- tetragonal LaRu2As2 (I4/mmm): DFT-PBEsol ρ 8.918 g/cm³, mean nearest-neighbour distance 2.591 Å, unit cell dimension a 4.175 Å, lattice constant c 10.49 Å, average La-site bond length (16 nearest neighbors) 3.308 Å [measured: a = 4.183, c = 10.59 Å (polycrystal)]
- cubic scandium monogermanide (Fm-3m): DFT (LDA) ρ 4.986 g/cm³, mean nearest-neighbour distance 2.695 Å, unit cell dimension a 5.390 Å, average Sc-site bond length (6 nearest neighbors) 2.695 Å